C15 LuFe2 (Fd-3m): theory against experiment

Lattice constant a
- experiment: 7.215 Å (MgCu2 type)
- experiment: 7.217 Å
- experiment: 7.222 Å (C15 Cu2Mg type)
- calculated, HSE06: 7.463 Å
- calculated, r2SCAN0: 7.485 Å
- calculated, OFR2: 7.049 Å
- calculated, LDA: 6.897 Å
- calculated, PBE: 7.141 Å
- calculated, BLYP: 7.232 Å
- calculated, HSEsol: 7.325 Å
- calculated, RPBE: 7.241 Å
- calculated, PBEsol: 7.002 Å
- calculated, r2SCAN: 7.223 Å
- calculated, PBE+D3: 7.055 Å
- calculated, LAK: 7.445 Å
- calculated, rev-vdW-DF2: 7.064 Å
- calculated, PBE0: 7.448 Å

Net moment
- experiment: 0.99 μB (saturation moment per atom, C15)
- calculated, r2SCAN+D4: 1.237 μB/atom
- calculated, BLYP: 1.05 μB/atom
- calculated, PBE+D3: 0.963 μB/atom
- calculated, r2SCAN0: 1.497 μB/atom
- calculated, PBEsol: 0.923 μB/atom
- calculated, PBE: 1.013 μB/atom
- calculated, PBE0: 1.443 μB/atom
- calculated, r2SCAN: 1.24 μB/atom
- calculated, LDA: 0.82 μB/atom
- calculated, optB88-vdW: 0.967 μB/atom
- calculated, HSE06: 1.47 μB/atom
- calculated, B3LYP: 1.253 μB/atom
- calculated, revPBE: 1.07 μB/atom
- calculated, r2SCANh: 1.34 μB/atom